Computed values

Crystal  Space group  Case  Theory  Remark  Result  observed
Mg₂HfZrO₆  I4/m  -  SevenNet-0 (machine-learned potential)  -  frequency of the lowest Γ-point optical mode (negative values denote imaginary frequencies) -280.6 cm-1  -
WMoS₄  -  two-dimensional crystal, +3.2% uniaxial strain along a shortest lattice vector  PET-OMat-S+D3(BJ) (machine-learned potential)  -  frequency of the lowest Γ-point optical mode (negative values denote imaginary frequencies) 144.3 cm-1  -
cubic perovskite CsCdF₃  -  -  DFT (r2SCAN)  -  frequency of the lowest Γ-point optical mode (negative values denote imaginary frequencies) 84.84 cm-1; direction-averaged optical dielectric constant 2.512; directionally averaged long-wavelength refractive index 1.585; double refraction (n_e − n_o) 0.000  -
Sn₂SSe  P4/mmm  +0.8% uniaxial strain along [100]  WC  -  frequency of the lowest Γ-point optical mode (negative values denote imaginary frequencies) -57.60 cm-1  -
Ru2AsSi  Fm-3m  -  DFT (PBE)  -  frequency of the lowest Γ-point optical mode (negative values denote imaginary frequencies) 155.0 cm-1  -
NiZnSn2  P-3m1  -3% biaxial strain in the (0001) plane  DFT (PBE)  -  frequency of the lowest Γ-point optical mode (negative values denote imaginary frequencies) 124.9 cm-1  -
NaLiBi₂Hf₄O₁₂  Pm  -  MACE-MPA-0 (machine-learned potential)  -  frequency of the lowest Γ-point optical mode (negative values denote imaginary frequencies) 39.87 cm-1  -
tetragonal BaTiO3  P4mm  -  DFT (PBE)  -  frequency of the lowest Γ-point optical mode (negative values denote imaginary frequencies) -127.1 cm-1; direction-averaged optical dielectric constant 5.905; directionally averaged long-wavelength refractive index 2.430; double refraction (n_e − n_o) -0.205  electronic permittivity = 5.76 (square of refractive index), refractive index = 2.4 (average index), size of the birefringence = 0.073 (tetragonal, single crystal, 293 K, average of four crystals, optically negative)
RbNiCl3  P63/mmc  -2% biaxial strain in the (0001) plane  PET-OMat-S (machine-learned potential)  -  frequency of the lowest Γ-point optical mode (negative values denote imaginary frequencies) 30.64 cm-1  -
Sc₂InGaN₄  R3̄m  -  DFT (PBEsol)  -  frequency of the lowest Γ-point optical mode (negative values denote imaginary frequencies) 90.51 cm-1; direction-averaged optical dielectric constant 9.091; directionally averaged long-wavelength refractive index 3.015; double refraction (n_e − n_o) -0.065  -
TiN  -  +1.5% biaxial strain in the (001) plane  GFN1-xTB (tight binding)  -  frequency of the lowest Γ-point optical mode (negative values denote imaginary frequencies) 248.7 cm-1  -
Cs₂SiF₆  Fm3̄m  -1% uniaxial strain along [111]  r²SCAN+D3(BJ)  -  frequency of the lowest Γ-point optical mode (negative values denote imaginary frequencies) 69.02 cm-1; direction-averaged optical dielectric constant 1.991; directionally averaged long-wavelength refractive index 1.411; double refraction (n_e − n_o) 0.000  unstrained Cs2SiF6 (Fm-3m): refractive index = 1.39 (at 589.3 nm)
HfTi₃O₈  Cmmm  -  DFT (PBEsol)  -  frequency of the lowest Γ-point optical mode (negative values denote imaginary frequencies) -76.97 cm-1; direction-averaged optical dielectric constant 7.027  -
YAl₂  Fd3̄m  on the lattice of LuAl2  DFT (r2SCAN)  -  frequency of the lowest Γ-point optical mode (negative values denote imaginary frequencies) 177.8 cm-1  -
MgBr2  -  sheet  DFT (r2SCAN)  -  frequency of the lowest Γ-point optical mode (negative values denote imaginary frequencies) 94.34 cm-1  -
Pt₂CuAl₆  I4/mmm  +1.5% biaxial strain in the (001) plane  MACE-MPA-0 (machine-learned potential)  -  frequency of the lowest Γ-point optical mode (negative values denote imaginary frequencies) 78.88 cm-1  -
epsilon-FeSi  P213  +0.8% uniaxial strain along [111]  DFT (r2SCAN)  -  frequency of the lowest Γ-point optical mode (negative values denote imaginary frequencies) 230.6 cm-1  -
Sn3SiGe4  P3m1  -1.5% biaxial strain in the (11-20) plane, other dimensions held  GFN1-xTB (tight binding)  -  frequency of the lowest Γ-point optical mode (negative values denote imaginary frequencies) 11.01 cm-1  -
Al₂TaSbO₈  Cm  -  PET-OMat-S (machine-learned potential)  -  frequency of the lowest Γ-point optical mode (negative values denote imaginary frequencies) 100.6 cm-1  -
TaNbC₂  P6̄m2  -0.8% biaxial strain in the (0001) plane  PET-OMat-S (machine-learned potential)  -  frequency of the lowest Γ-point optical mode (negative values denote imaginary frequencies) 127.8 cm-1  -
L10 NiFe  P4/mmm  -  EAM (force field)  -  frequency of the lowest Γ-point optical mode (negative values denote imaginary frequencies) 375.9 cm-1  -
3R-WS2  R3m  +2% biaxial strain in the (10-10) plane  PBE+D3(BJ)  -  frequency of the lowest Γ-point optical mode (negative values denote imaginary frequencies) 289.8 cm-1  -
Ti₂P₄S  P6̄m2  -  PET-OMAD-S (machine-learned potential)  -  frequency of the lowest Γ-point optical mode (negative values denote imaginary frequencies) -224.9 cm-1  -
AgCuS  Cmcm  +3% biaxial strain in the (001) plane, other dimensions held  DFT (PBEsol)  doubtful: it relaxed to a cell whose proportions differ from the given one's by over 8%  frequency of the lowest Γ-point optical mode (negative values denote imaginary frequencies) 16.07 cm-1  -
GeSi₇  Cmm2  at 1.5 GPa  GFN1-xTB (tight binding)  -  frequency of the lowest Γ-point optical mode (negative values denote imaginary frequencies) 84.56 cm-1  -
ZrCl₄  P2/c  -1% uniaxial strain along [100]  PBE+D3(BJ)  -  frequency of the lowest Γ-point optical mode (negative values denote imaginary frequencies) 44.63 cm-1; direction-averaged optical dielectric constant 3.389; directionally averaged long-wavelength refractive index 1.841  -
Ga₂AlAs₂Sb  P3m1  +1% uniaxial strain along [11-20]  DFT (PBEsol)  -  frequency of the lowest Γ-point optical mode (negative values denote imaginary frequencies) 45.42 cm-1  -
GeBi₂Sb₂Te₇  P3̄m1  -  rVV10  -  frequency of the lowest Γ-point optical mode (negative values denote imaginary frequencies) -25.93 cm-1  -
Co₂OS  P6̄m2  -  PET-OMat-S (machine-learned potential)  -  frequency of the lowest Γ-point optical mode (negative values denote imaginary frequencies) 101.9 cm-1  -
Al₅N₂P₂As  Cm  -  MACE-MPA-0 (machine-learned potential)  -  frequency of the lowest Γ-point optical mode (negative values denote imaginary frequencies) 97.54 cm-1  -
B1 PbTe  -  +1.5% uniaxial strain along [001]  DFT (PBE)  -  frequency of the lowest Γ-point optical mode (negative values denote imaginary frequencies) -25.48 cm-1  -
rhombohedral Sb₂Se₃  -  -  PBE+D3(BJ)  -  frequency of the lowest Γ-point optical mode (negative values denote imaginary frequencies) 54.61 cm-1  -